We ran MS1 on zinc-blende BP and found that its volume per atom is 12 Å³/atom. When it is measured, the volume is 11.68 Å³/atom (diffraction).
When Al2Te3Se2 (space group Cm) is calculated with r2SCAN+D4, the volume per atom is 29 Å³/atom.
When antiperovskite Co3CuN is calculated with r²SCAN, the volume per atom is 10 Å³/atom.
We ran MACE-MPA-0+D3(BJ) (machine-learned potential) on Zn2SeTe (space group P3m1) and found that its volume per atom is 26 Å³/atom.
We ran GGA-PBEsol on AuZn2Ga (space group P4/mmm) and found that its volume per atom is 16 Å³/atom.
When NbCoPd (space group Imm2) is calculated with PET-OMat-S (machine-learned potential) (remark: doubtful), the volume per atom is 15 Å³/atom.
We ran GGA-PBEsol on CdO (space group P6_3mc) and found that its volume per atom is 16 Å³/atom. In the lab, CdO (Fm-3m) shows a volume of 12.94 Å³/atom (diffraction).
We ran vdW-DF2 on AlCl3 (space group R-3) (at 1.5 GPa) and found that its volume per atom is 22 Å³/atom. Measurements on AlCl3 (C2/m) at ambient pressure find a volume of 22.09 Å³/atom (diffraction).
When ordered NaIn0.5Ga0.5Se2 (space group I-4) (at 1.5 GPa) is calculated with WC (remark: doubtful: it relaxed to a cell whose proportions differ from the given one's by over 8%), the volume per atom is 26 Å³/atom.
When Nb2IrZn (space group P4/mmm) is calculated with N12, the volume per atom is 16 Å³/atom.
We ran GGA-PBEsol on TiCoCuAl (space group Pmm2) and found that its volume per atom is 13 Å³/atom.
When Sn6SiGe3 (space group R3m) is calculated with PET-OMAD-S (machine-learned potential), the volume per atom is 29 Å³/atom.
We ran BEEF-vdW on ordered Ta0.5Nb1.5Ni (space group Amm2) and found that its volume per atom is 16 Å³/atom.
When Ca2PtSe (space group P4/mmm) is calculated with GGA-PBEsol, the volume per atom is 25 Å³/atom.
When TiAl3-type Pd3In (space group I4/mmm) (+1% biaxial strain in the (110) plane) is calculated with HSE, the volume per atom is 16 Å³/atom.
When Mg4CoNiO6 (space group C2/m) is calculated with GGA-PBEsol, the volume per atom is 9 Å³/atom.
We ran r²SCAN on Ca3NP (space group P6_3/mmc) and found that its volume per atom is 21 Å³/atom. In experiments on Ca3NP (Pm-3m), the volume is 21.16 Å³/atom (diffraction).
We ran HSE on ordered BeCd0.5Zn0.5Se2 (space group R3m) and found that its volume per atom is 21 Å³/atom.
When ordered La2Si0.5Ge0.5S (space group I-4m2) is calculated with DFT-LDA, the volume per atom is 26 Å³/atom.
We ran GGA-PBEsol on MgSiO3 post-perovskite (space group Cmcm) and found that its volume per atom is 8 Å³/atom. In experiments on MgSiO3 (Pbca), the volume is 10.39 Å³/atom (diffraction).
When RbCrS2 (space group R3m) is calculated with DFT-LDA, the volume per atom is 20 Å³/atom.
When Pd2In3 (space group P-3m1) (-1.2% uniaxial strain along [0001]) is calculated with r²SCAN, the volume per atom is 20 Å³/atom.
We ran HSE on CaWO4 (space group I41/a) (+1.5% uniaxial strain along [001]) and found that its volume per atom is 13 Å³/atom. Measurements on unstrained CaWO4 (I41/a) find a volume of 13.02 Å³/atom (298 K, diffraction).
When BeMgSe2 (space group P-4m2) is calculated with r²SCAN, the volume per atom is 21 Å³/atom.
When Li3NbO4 (space group I4/mmm) is calculated with MACE-MPA-0 (machine-learned potential), the volume per atom is 9 Å³/atom. Experiment gives Li3NbO4 (C2/m) a volume of 9.48 Å³/atom (300 K, diffraction).
When La3ScS (space group Pm-3m) is calculated with r2SCAN-L, the volume per atom is 34 Å³/atom.
When γ-TiAl (space group P4/mmm) (-3% uniaxial strain along [001]) is calculated with PET-MAD-S 1.6 (machine-learned potential), the volume per atom is 16 Å³/atom.
When Hf2ZrS2Se4 (space group C2/m) is calculated with rVV10, the volume per atom is 25 Å³/atom.
When Mg2GeO4 (space group P-3m1) is calculated with r²SCAN, the volume per atom is 11 Å³/atom. In the lab, Mg2GeO4 (Fd-3m) shows a volume of 10.01 Å³/atom (diffraction).
We ran PET-OMat-S (machine-learned potential) on Au3In (space group Pm-3m) and found that its volume per atom is 19 Å³/atom. When Au3In (Pmmn) is measured, the volume is 17.98 Å³/atom (diffraction).
We ran r²SCAN on ZrSnO4 (space group I-4m2) (+2.4% biaxial strain in the (001) plane) and found that its volume per atom is 14 Å³/atom.
We ran r²SCAN on Na4AgI5 (space group Immm) and found that its volume per atom is 33 Å³/atom.